cubic SmCu4Ag (space group F-43m, #216) was studied in r2SCAN (remark: 4f levels left out), where its theoretical band gap equals 0.00 eV. trigonal CaAs2O6 (space group P-31m, #162) was studied in r²SCAN+rVV10, where its theoretical band gap equals 4.52 eV. triclinic Ag3GeO4 (space group P-1, #2) was studied in r2SCAN, where its theoretical band gap equals 0.41 eV. monoclinic GaAlS3 (space group Cc, #9) was studied in r²SCAN+rVV10, where its theoretical band gap equals 2.77 eV. Within HSE06, tetragonal In2GeS (space group I-42d, #122) is found to have a theoretical band gap of 0.61 eV. Within HSEsol, zinc-blende cadmium telluride (space group F-43m, #216) is found to have a theoretical band gap of 1.51 eV. Measurements on it find a band gap of 1.51 eV (single crystal, 300 K, optical absorption). Within r2SCAN, hexagonal BaAgGe (space group P63/mmc, #194) is found to have a theoretical band gap of 0.00 eV. Within HSEsol, monoclinic barium disulfide (space group C2/c, #15) is found to have a theoretical band gap of 2.62 eV. In experiments on BaS2 (C2/c), the band gap is 2.72 eV (nanostructure, diffuse reflectance). cubic Sr11Ga4Sn3 (space group Fm-3m, #225) was studied in PBEsol, where its theoretical band gap equals 0.00 eV. Within HSE06, hexagonal Y3InN2 (space group P63/mmc, #194) is found to have a theoretical band gap of 0.00 eV. tetragonal potassium tetrafluorobromate (space group I4/mcm, #140) was studied in HSE06+D3, where its theoretical band gap equals 5.29 eV. Within HSE06, In5P3S3 (space group Pmm2) is found to have a theoretical band gap of 1.72 eV. rhombohedral magnesium zirconate (space group R3c, #161) was studied in DD-RSH-CAM with spin-orbit coupling, where its theoretical band gap equals 7.91 eV. orthorhombic Mg2AsN3 (space group Cmc21, #36) was studied in G0W0 with spin-orbit coupling, where its theoretical band gap equals 4.66 eV. tetragonal La3Si6N11 (space group P4bm, #100) was studied in HSE06, where its theoretical band gap equals 4.28 eV. chalcopyrite BeSiAs2 was studied in G0W0 with spin-orbit coupling, where its theoretical band gap equals 1.82 eV.